First-principles data

trigonal AgCu2 (P-3m1), (10-10) slab, film thickness 4.7 Å by DFT (PBEsol) → vacuum work function 4.61 eV
NiAs-type chromium monotelluride (P63/mmc), (11-20) slab, film thickness 4.0 Å by DFT (PBEsol) → vacuum work function 4.23 eV
AlB2-type yttrium diboride, (11-20) slab, film thickness 8.2 Å by DFT (PBE) → vacuum work function 3.01 eV
ruthenium aluminide, (110) film, ca. 11 Å thick, outermost aluminum exchanged for tantalum by DFT (PBE) → vacuum work function 4.85 eV
WC-type molybdenum mononitride (P-6m2), (11-20) slab, film thickness 4.3 Å by PW91 → vacuum work function 4.16 eV; vs measured: MoN (phase not stated): work function = 5.33 eV (capacitor top electrode material)
trigonal AgCu (P3m1), (11-20) slab, film thickness 8.2 Å by DFT (PBEsol) → vacuum work function 4.34 eV
Mg3Sn (Pm-3m), (111) surface, 12.8 Å film by revPBE+D3(BJ) → vacuum work function 3.82 eV
Pt2Mo-type VNi2 (Immm), (001) slab, film thickness 7.5 Å by DFT (PBEsol) → vacuum work function 5.00 eV
gallium arsenide, (110) film, ca. 10 Å thick, outermost arsenic exchanged for nitrogen by DFT (PBE) → vacuum work function 4.78 eV
orthorhombic PtNiSi2 (Pmn21), (100) slab, film thickness 14.0 Å by DFT (PBEsol) → vacuum work function 4.91 eV
tetragonal nickel oxide (P42/mmc), (101) slab, film thickness 12.1 Å by DFT (PBEsol) → vacuum work function 5.09 eV; vs measured: NiO (NaCl type, Fm-3m): work function = 5.55 eV
orthorhombic W3Ge2Si4 (Fmm2), (010) slab, film thickness 20.6 Å by DFT (LDA) → vacuum work function 4.58 eV
molybdenum ditelluride, sheet by DFT (PBEsol) → vacuum work function 4.50 eV
monoclinic ordered RuGe0.5Si0.5 (P21), (100) slab, film thickness 4.8 Å by DFT (r2SCAN) → vacuum work function 4.54 eV
orthorhombic ordered NiGe0.5Si0.5 (Pmm2), (110) slab, film thickness 11.4 Å by PW91 → vacuum work function 4.70 eV
B20 NiSi (P213), (001) surface, 8.9 Å film by DFT (PBE) → vacuum work function 4.72 eV; vs measured: NiSi (Pnma): work function = 4.82 eV
CoPd (P-3m1), (10-10) surface, 6.8 Å film by DFT (r2SCAN) → vacuum work function 4.89 eV
PdNiSi2, (010) film, thickness ≈ 12 Å, indices referred to the ordered cell, Ru substituted for the outermost Pd by optB88-vdW → vacuum work function 4.18 eV
tetragonal AgCoAl (I4mm), (110) slab, film thickness 12.2 Å by DFT (r2SCAN) → vacuum work function 4.67 eV
ditantalum silicide, (101) film, ca. 10 Å thick, outermost silicon exchanged for zirconium by DFT (PBEsol) → vacuum work function 3.73 eV
tetragonal AlCu (P4/mmm), (110) slab, film thickness 6.0 Å by RPBE+D3 → vacuum work function 4.39 eV
rhombohedral ordered Zr0.5Ti0.5Ge (R-3m), (11-20) slab, film thickness 5.7 Å by revPBE → vacuum work function 3.92 eV
tetragonal GaAl2 (I4/mmm), (001) slab, film thickness 11.7 Å by DFT (LDA) → vacuum work function 4.19 eV
orthorhombic PtPdZn2 (Pmmm), (110) slab, film thickness 6.6 Å by DFT (PBE) → vacuum work function 4.87 eV
orthorhombic TiTaSi4 (Amm2), (010) slab, film thickness 5.3 Å by DFT (PBE) → vacuum work function 4.61 eV
cubic dinickel silicide (Fm-3m), (110) slab, film thickness 13.2 Å by DFT (PBEsol) → vacuum work function 4.95 eV; vs measured: Ni2Si (Pnma): work function = 4.9 eV
orthorhombic TaMo (Cmmm), (100) slab, film thickness 6.4 Å by DFT (r2SCAN) → vacuum work function 3.88 eV
BiSbTe3, Mn substituting for Bi in a sheet, 1 in 4 by DFT (r2SCAN) (remark: doubtful) → vacuum work function 4.85 eV
TaMoC2 (P-6m2), (11-20) surface, 4.4 Å film by DFT (r2SCAN) → vacuum work function 4.22 eV
orthorhombic Mo2Fe (Fmmm), (001) slab, film thickness 19.3 Å by vdW-DF2 → vacuum work function 4.71 eV
monoclinic ordered Ta0.5Nb0.5P2 (Cm), (010) slab, film thickness 6.6 Å by DFT (PBE) → vacuum work function 4.51 eV
TaSe2 (P63/mmc), sheet, 3 layers by PBE+D3(BJ) → vacuum work function 5.41 eV; vs measured: TaSe2 (P63/mmc): work function = 5.5 eV (film, 4 layers, in-situ ultraviolet photoemission)